Simulation summary

Crystal; Symmetry; Theory; Remark; Result; observed
LiNi₃O₄; Cmmm; r2SCAN+U; the magnetic order is undecided; "maximum local magnetic moment 1.67 μB; net magnetization 0.17 T; magnitude of the spin polarization at the Fermi level 99 %; energy change from FM to the most stable non-FM ordering -47 meV per magnetic atom"; -
Cu₂Mg₇O₁₀; C2/m; r2SCAN+rVV10; the magnetic order is undecided; "maximum local magnetic moment 1.01 μB; net magnetization 0.26 T; energy change from FM to the most stable non-FM ordering 0.0 meV per magnetic atom"; -
Co₂Ni₇Y₃; R-3m; r²SCAN; -; "maximum local magnetic moment 1.78 μB; net magnetization 0.31 T; magnitude of the spin polarization at the Fermi level 51 %; energy change from FM to the most stable non-FM ordering 6 meV per magnetic atom"; -
F₂Fe₂O₄V; P4₂/mnm; r2SCAN+U; -; "maximum local magnetic moment 3.89 μB; net magnetization 0.00 T; energy change from FM to the most stable non-FM ordering -107 meV per magnetic atom"; -
Cu₂GdSi₂; I4/mmm; r2SCAN+rVV10; -; "maximum local magnetic moment 7.08 μB; net magnetization 0.00 T; magnitude of the spin polarization at the Fermi level 0.0 %; energy change from FM to the most stable non-FM ordering -6 meV per magnetic atom"; ordered moment = 7.2 μB (polycrystal, for Gd, 2 K, neutron powder diffraction)
BaMn₂O₄; Ama2; r2SCAN+U+rVV10; -; "maximum local magnetic moment 3.22 μB; net magnetization 0.00 T; energy change from FM to the most stable non-FM ordering -39.9 meV per magnetic atom"; -
B₄Be₂V₅; Immm; r²SCAN; -; "maximum local magnetic moment 0.74 μB; net magnetization 0.00 T; magnitude of the spin polarization at the Fermi level 0.0 %; energy change from FM to the most stable non-FM ordering -9 meV per magnetic atom"; -
MnIr2Ga4; I41/a; r²SCAN; -; "maximum local magnetic moment 4.15 μB; net magnetization 0.00 T; magnitude of the spin polarization at the Fermi level 0.0 %; energy change from FM to the most stable non-FM ordering -4 meV per magnetic atom"; -
BeMnSi₂Ti₄; I4/mcm; r²SCAN; -; "maximum local magnetic moment 2.53 μB; net magnetization 0.00 T; magnitude of the spin polarization at the Fermi level 0.0 %; energy change from FM to the most stable non-FM ordering -7 meV per magnetic atom"; -
FeGeO3 clinopyroxene; C2/c; r²SCAN; -; "maximum local magnetic moment 3.47 μB; net magnetization 0.00 T; energy change from FM to the most stable non-FM ordering -5 meV per magnetic atom"; -
GdRu₅Si₃; P4/nmm; r²SCAN; -; "maximum local magnetic moment 7.07 μB; net magnetization 0.44 T; magnitude of the spin polarization at the Fermi level 6 %"; -
GdH₃Rh₅; P31m; r²SCAN; -; "maximum local magnetic moment 6.92 μB; net magnetization 0.74 T; magnitude of the spin polarization at the Fermi level 4 %; energy change from FM to the most stable non-FM ordering 1 meV per magnetic atom"; -